Computed values

formula & symmetry & case & functional & result & experiment \\
\hline
ordered Sn$_{0.25}$Si$_{0.25}$Ge$_{0.5}$ & R3m, No. 160 & - & DFT (PBE) & a-axis lattice constant 4.175 Å; unit cell dimension c 20.53 Å; calculated density 4.693 g/cm3; mean nearest-neighbour (NN) spacing 2.493 Å; minimum pair distance r$_{min}$ (H atoms omitted) 2.421 Å & - \\
rhombohedral NiS & - & Cu$_{\mathrm{Ni}}$ center, Cu doping level: 6.67% & DFT (PBEsol) & a-axis lattice constant 9.428 Å; unit cell dimension c 3.111 Å; mean dopant-site bond length (CN = 7) 2.393 Å; ΔV$_{atom}$/V$_{atom}$ 0.898 % & - \\
zinc-blende GaP & F-43m & - & r2SCAN meta-GGA & a-axis lattice constant 5.451 Å & a = 5.45 Å (zincblende, table headed low temperature) \\
HfTiSi2 & R-3m & Nb substituting for Ti, 1 in 8 & DFT (PBEsol) & a-axis lattice constant 3.751 Å; unit cell dimension c 16.98 Å; mean dopant-site bond length (CN = 6) 2.556 Å; ΔV$_{atom}$/V$_{atom}$ 0.502 % & - \\
HfTaAlC & P-3m1, No. 164 & O$_{\mathrm{C}}$ center (next to 6 Ta), on 1 of 8 sublattice sites & r2SCAN meta-GGA & a-axis lattice constant 3.160 Å; unit cell dimension c 14.12 Å; mean dopant-site bond length (CN = 6) 2.248 Å; ΔV$_{atom}$/V$_{atom}$ -0.310 % & - \\
ordered Hf$_{0.5}$Ti$_{0.5}$O$_{2}$ & Pmma, No. 51 & N$_{\mathrm{O}}$ center (next to 3 Hf), N doping level: 6.25% & DFT (PBE) & a-axis lattice constant 3.966 Å; unit-cell parameter b 3.904 Å; unit cell dimension c 10.18 Å; mean dopant-site bond length (CN = 3) 2.145 Å; ΔV$_{atom}$/V$_{atom}$ 0.978 % & - \\
MnSb & P63/mmc & - & DFT (PBEsol) & a-axis lattice constant 3.988 Å; unit cell dimension c 5.458 Å; calculated density 7.807 g/cm3; mean nearest-neighbour (NN) spacing 2.676 Å; shortest interatomic contact 2.676 Å & a = 4.12, c = 5.78 Å (NiAs type, composition may deviate from nominal), density 6.9 g/cm³ (hexagonal, 298 K) \\
NaLaTe2 & R-3m & - & r2SCAN meta-GGA & a-axis lattice constant 4.638 Å; unit cell dimension c 22.40 Å; calculated density 4.979 g/cm3; mean nearest-neighbour (NN) spacing 3.251 Å; shortest interatomic contact 3.237 Å & - \\
rock-salt VC & Fm-3m, No. 225 & - & DFT (PBEsol) & a-axis lattice constant 4.116 Å & a = 4.165 Å (B1) \\
TaMoSe$_{2}$Te$_{2}$ & P3m1, No. 156 & at a (0001) biaxial strain of +1.2% & rev-vdW-DF2 & a-axis lattice constant 3.531 Å; unit cell dimension c 13.44 Å & - \\
TaN & P-6m2 & Hf substituting for Ta, under -2.4% of biaxial strain in the (0001) plane, 5.56% Hf & DFT (PBEsol) & a-axis lattice constant 2.854 Å; unit cell dimension c 2.903 Å; mean dopant-site bond length (CN = 6) 2.225 Å; ΔV$_{atom}$/V$_{atom}$ 0.146 % & - \\
BaTiSe$_{2}$H$_{2}$ & Pmm2, No. 25 & Cl$_{\mathrm{Se}}$ center (6-fold site), on 1 of 8 sublattice sites & DFT (PBE) & a-axis lattice constant 3.711 Å; unit-cell parameter b 3.918 Å; unit cell dimension c 7.162 Å; mean dopant-site bond length (CN = 6) 2.946 Å; ΔV$_{atom}$/V$_{atom}$ 0.446 % & - \\
chalcopyrite CuInS$_{2}$ & I-42d, No. 122 & - & DFT (PBE) & a-axis lattice constant 5.584 Å; unit cell dimension c 11.23 Å & a = 5.528, c = 11.08 Å (chalcopyrite, 298 K) \\
CrSi$_{2}$ & I4/mmm, No. 139 & - & DFT (PBE) & a-axis lattice constant 3.087 Å; unit cell dimension c 7.540 Å; calculated density 5.000 g/cm3; mean nearest-neighbour (NN) spacing 2.476 Å; shortest interatomic contact 2.461 Å & CrSi2 (P6222): density 5 g/cm³ (300 K) \\
PtPd$_{2}$NiSi$_{2}$ & P-4m2, No. 115 & - & DFT (PBEsol) & a-axis lattice constant 3.968 Å; unit cell dimension c 5.505 Å & - \\
ordered Cd$_{0.5}$Zn$_{0.5}$Se & P-4m2, No. 115 & - & DFT-LDA & a-axis lattice constant 4.065 Å; unit cell dimension c 5.832 Å & - \\
Ge$_{2}$Si & P3m1, No. 156 & - & DFT (PBE) & a-axis lattice constant 4.006 Å; unit cell dimension c 19.57 Å & - \\
Ge & R-3m, No. 166 & Ga$_{\mathrm{Ge}}$ center, doped with 12.5% gallium and biaxially strained by +1.6% in the (111) plane & DFT (PBE) & a-axis lattice constant 4.141 Å; unit cell dimension c 9.909 Å; mean dopant-site bond length (CN = 4) 2.506 Å; ΔV$_{atom}$/V$_{atom}$ -0.194 % & - \\
Sn$_{2}$F$_{3}$I & Cmcm, No. 63 & - & DFT (PBEsol) & a-axis lattice constant 4.268 Å; unit-cell parameter b 13.53 Å; unit cell dimension c 9.052 Å; calculated density 5.352 g/cm3; mean nearest-neighbour (NN) spacing 2.402 Å; shortest interatomic contact 2.144 Å & a = 4.371, b = 13.502, c = 9.34 Å (diffraction, on the paper's own axes) \\
ordered Sc$_{0.8}$Ga$_{0.2}$N & R-3m, No. 166 & In$_{\mathrm{Ga}}$ center, on 1 of 4 sublattice sites & DFT (PBEsol) & a-axis lattice constant 3.158 Å; unit cell dimension c 38.21 Å; mean dopant-site bond length (CN = 6) 2.251 Å; ΔV$_{atom}$/V$_{atom}$ 1.569 % & - \\
Al$_{2}$CS & R3m, No. 160 & P$_{\mathrm{S}}$ center, on 1 of 7 sublattice sites & DFT (PBE) & a-axis lattice constant 3.465 Å; unit cell dimension c 18.22 Å; mean dopant-site bond length (CN = 4) 2.338 Å; ΔV$_{atom}$/V$_{atom}$ 0.245 % & - \\
ScInO3 & R3c & Ga substituting for In, 1 in 8 & DFT (PBEsol) & a-axis lattice constant 5.380 Å; unit cell dimension c 14.38 Å; mean dopant-site bond length (CN = 6) 2.061 Å; ΔV$_{atom}$/V$_{atom}$ -1.478 % & - \\
NiPt & R-3m & Pd substituting for Pt, 1 in 16 & DFT-LDA & a-axis lattice constant 2.664 Å; unit cell dimension c 12.42 Å; mean dopant-site bond length (CN = 12) 2.621 Å; ΔV$_{atom}$/V$_{atom}$ -0.172 % & - \\
ordered KCl$_{0.5}$I$_{0.5}$ & R-3m, No. 166 & - & DFT-LDA & a-axis lattice constant 4.521 Å; unit cell dimension c 22.40 Å; calculated density 3.022 g/cm3; mean nearest-neighbour (NN) spacing 3.147 Å; shortest interatomic contact 3.079 Å & - \\